First-principles data

## Cs$_{4}$Cd$_{2}$SeS$_{3}$ (space group Cm, no. 8)
MACE-MPA-0 (machine-learned potential) results
volume: 37 Å³/atom

## ZnAlPS (space group R3m, no. 160), biaxial ε$_{∥}$ = -1%, (10$\bar{1}$0) plane
PET-MAD-S 1.6 (machine-learned potential) results
volume: 20 Å³/atom

## t-selenium, biaxial ε$_{∥}$ = -0.8%, (11$\bar{2}$0) plane
r²SCAN+D3(BJ) results
volume: 27 Å³/atom
experiment: unstrained Se (P3221): volume 27.10 Å³/atom (diffraction)

## low quartz (silicon dioxide), ε_[0001] = +1%, uniaxial
PET-OMat-S+D3(BJ) (machine-learned potential) results
volume: 13 Å³/atom
experiment: unstrained SiO2 (P3121): volume 12.56 Å³/atom (diffraction)

## Cs$_{2}$Na$_{3}$LiF$_{6}$ (space group C2, no. 5)
GGA-PBEsol results
volume: 16 Å³/atom

## Ba$_{2}$SrGa$_{3}$ (space group P$\bar{1}$, no. 2)
GGA-PBEsol results
volume: 36 Å³/atom

## TiIrAgGa (space group F$\bar{4}$3m, no. 216)
WC results
volume: 15 Å³/atom

## Nb$_{4}$RuAlN$_{2}$ (space group P$\bar{6}$m2, no. 187)
PET-MAD-S 1.6 (machine-learned potential) results
volume: 14 Å³/atom

## Zr$_{2}$TiSSe$_{5}$ (space group Cm, no. 8), 0.5 GPa
rVV10 results
volume: 24 Å³/atom

## Sn$_{3}$PbTe$_{4}$ (space group Pm$\bar{3}$m, no. 221)
DFT-LDA results
volume: 31 Å³/atom

## ScZr2N3 (space group P-3m1)
r²SCAN results
volume: 12 Å³/atom

## Ti4Bi2Sb5As (space group Amm2), -1.2% biaxial strain in the (010) plane
PET-OMat-S (machine-learned potential) results
volume: 22 Å³/atom

## BaLa$_{2}$ZnTe$_{5}$ (space group I4/mcm, no. 140)
PET-MAD-S 1.6 (machine-learned potential) results
volume: 34 Å³/atom

## MgTi$_{2}$Mo (space group P4/mmm, no. 123)
GGA-PBEsol results
volume: 17 Å³/atom

## GePTe$_{3}$ (space group R$\bar{3}$, no. 148), biaxial ε$_{∥}$ = +1.5%, (0001) plane
PET-OMAD-S+D3(BJ) (machine-learned potential) results
volume: 26 Å³/atom

## MgZnO$_{2}$ (space group R$\bar{3}$m, no. 166)
AM05 results
volume: 10 Å³/atom

## cadmium(II) sulfide (space group P4$_{2}$/mnm, no. 136)
r²SCAN+D4 results
volume: 26 Å³/atom
experiment: CdS (F-43m): volume 24.81 Å³/atom (diffraction)

## Cd$_{2}$SnGeP$_{4}$ (space group I$\bar{4}$, no. 82), biaxial ε$_{∥}$ = +2.4%, (100) plane
OFR2 results
volume: 24 Å³/atom

## Ba$_{2}$AuCu (space group Fm$\bar{3}$m, no. 225)
SCAN results
volume: 31 Å³/atom

## Ag2CuSbO4 (space group P1, No. 1)
r²SCAN results
volume: 15 Å³/atom

## AlBN2 (space group R3m)
CHGNet 0.3.0 (machine-learned potential) results
volume: 8 Å³/atom

## wurtzite-stannite Cu$_{2}$CdSiSe$_{4}$, ε_[100] = +1%, uniaxial
PET-OMat-S (machine-learned potential) results
volume: 23 Å³/atom

## AuGa$_{7}$ (space group Fm$\bar{3}$m, no. 225)
r²SCAN results
volume: 18 Å³/atom

## rocksalt indium(III) phosphide, biaxial ε$_{∥}$ = -1%, (110) plane
CHGNet 0.3.0 (machine-learned potential) results
volume: 21 Å³/atom
experiment: unstrained InP (F-43m): volume 25.03 Å³/atom (diffraction)